Computed values

Within PBEsol, Hf4AlP (P4/mcc) is found to have a volume per atom of 18 A^3/atom. Fe3PtNi4 (Cmmm, No. 65) was studied in r2SCAN+rVV10, where its density of states within about 0.4 eV of the Fermi energy equals 0.545 states/eV per atom, its DOS spin polarization near E_F equals -49.22 % and its largest on-site spin moment equals 3.138 μ_B. Ba substituting for K in K2HfNbO6 (Fm-3m) (1 in 8) was studied in HSE06, where its ΔE_sub equals -5.5 eV. Neutral V_P in BaCo2P2O8 (P-3, No. 147) (39 atoms/cell) was studied in EV93 (remark: doubtful), where its calculated maximum bandgap in the neighbourhood of the Fermi energy equals 0.663 eV and its calculated electronic gap between occupied and empty levels equals 0.038 eV. Y2ZrP3 (I4/mmm, No. 139) was studied in PET-OMat-S (machine-learned potential), where its formation enthalpy equals -1.5 eV atom⁻¹. Within r²SCAN, Sr2Cu3InGe4 (P-4m2, No. 115) is found to have a density of states within about 0.4 eV of the Fermi energy of 0.305 states/eV per atom. A 2D sheet of HMnCl3 (P-1, No. 2) (layer number N = 1) was studied in HISS (remark: not the ground state), where its ionization potential (IP) equals 8.0 eV. Within PET-OMat-S (machine-learned potential), Pd2NiGe4 (R-3m, No. 166) is found to have a bulk modulus B_0 of 104 GPa. Se_Te in Nb3Te (Pm-3n, No. 223) (1/8 substitution) was studied in HSE06, where its density of states within about 0.4 eV of the Fermi energy equals 0.403 states/eV per atom. Within r2SCAN+SOC, hafnium-site vanadium in Ti2Hf2MoC5 (R-3m, No. 166) (1/8 substitution) (remark: doubtful: it includes the strain energy of another functional's geometry) is found to have a ΔE_sub of 1.4 eV. Zn_Al (site 2 of 2) in ScAl2GaO6 (R3, No. 146) (1/8 substitution) was studied in PBEsol, where its net spin magnetization integrated over the cell equals 0.999 μ_B and its largest on-site spin moment equals 0.086 μ_B. Neutral V_Ir (next to 2 Ir and 10 Ni) in Ir3Ni5 (Cmmm, No. 65) (32 atoms/cell) was studied in r²SCAN, where its density of states within about 0.4 eV of the Fermi energy equals 1.475 states/eV per atom. A (10-10)-oriented surface of RhAl2 (P-62m, No. 189) (thickness t = 6.1 Å) was studied in r2SCAN+SOC, where its density of states within about 0.2 eV of the Fermi energy equals 0.419 states/eV per atom. Within r2SCAN+D3(BJ)-ATM, a neutral Se vacancy (site 3 of 5) in HfPt4Se10 (P-3m1) (45-atom cell, from the pure elements) (remark: doubtful: it includes the strain energy of another functional's geometry) is found to have a defect formation enthalpy ΔH_f of 2.0 eV. Bi_Ge in chalcopyrite CdGeP2 (I-42d, No. 122) (1/10 substitution) was studied in PBEsol, where its calculated maximum bandgap in the neighbourhood of the Fermi energy equals 0.310 eV and its calculated electronic gap between occupied and empty levels equals 0.000 eV. When undoped CdGeP2 (I-42d) is measured, the band gap is 1.8 eV. C_N (next to 6 V) in NbVN2 (P-6m2, No. 187) (1/24 substitution) was studied in rVV10, where its density of states within about 0.4 eV of the Fermi energy equals 0.375 states/eV per atom.